Computed values

Calculations on zirconium titanate [Cm, No. 8] (-2.4% (010) biaxial strain) with rigid-ion Morse (force field) yield a volume of 13.2 Å³/atom.
Calculations on MoReS4 [P-6m2, No. 187] with rev-vdW-DF2 yield a volume of 17.7 Å³/atom.
With GGA-PBE, we obtain for CdNiS2 [R3m, No. 160] a volume of 20.8 Å³/atom.
Calculations on Sc2O3 [Pna21] with CHGNet 0.3.0 (machine-learned potential) yield a volume of 12.6 Å³/atom. Experimentally, Sc2O3 (Ia-3) has a volume of 11.96 Å³/atom (diffraction).
Calculations on C2ScTlZn [P-4m2, No. 115] (under 10 GPa pressure) with GGA-PBE yield a volume of 15.2 Å³/atom.
With MACE-MPA-0 (machine-learned potential), we obtain for CeRu2Si2 [I4/mmm, No. 139] a volume of 17.2 Å³/atom. In experiments on it, the volume is 17.15 Å³/atom (diffraction).
Calculations on AlAsInN [Pmm2, No. 25] (-1.5% (001) biaxial strain) with GGA-PBE yield a volume of 18.5 Å³/atom.
With BLYP, we obtain for Ba2O6SnTi [P4/mmm, No. 123] (+2% (001) biaxial strain) a volume of 14.9 Å³/atom.
Calculations on WMoN2 [P-6m2] with GGA-PBE yield a volume of 10.2 Å³/atom.
Calculations on Cd2ZnS3 [P3m1] with GGA-PBEsol yield a volume of 22.9 Å³/atom.
With revPBE, we obtain for lead magnesium niobate [P-3m1, No. 164] a volume of 13.8 Å³/atom.
With PET-OMAD-S (machine-learned potential), we obtain for trigonal selenium (remark: doubtful: it relaxed to a cell whose proportions differ from the given one's by over 8%) a volume of 24.0 Å³/atom. When it is measured, the volume is 27.26 Å³/atom (diffraction).
Calculations on CdS2Zn [R3m, No. 160] with r²SCAN yield a volume of 22.4 Å³/atom.
Calculations on Cl2Cu2P2Sn [Fmm2, No. 42] with GGA-PBE yield a volume of 22.8 Å³/atom.
Calculations on As2Ni4Ti [P42/mnm, No. 136] (+1.5% [110] uniaxial strain) with GGA-PBE yield a volume of 13.2 Å³/atom.
With PET-OMat-S (machine-learned potential), we obtain for iron disilicide [Fmmm, No. 69] a volume of 12.4 Å³/atom. Measurements on FeSi2 (P4/mmm) find a volume of 12.88 Å³/atom (diffraction).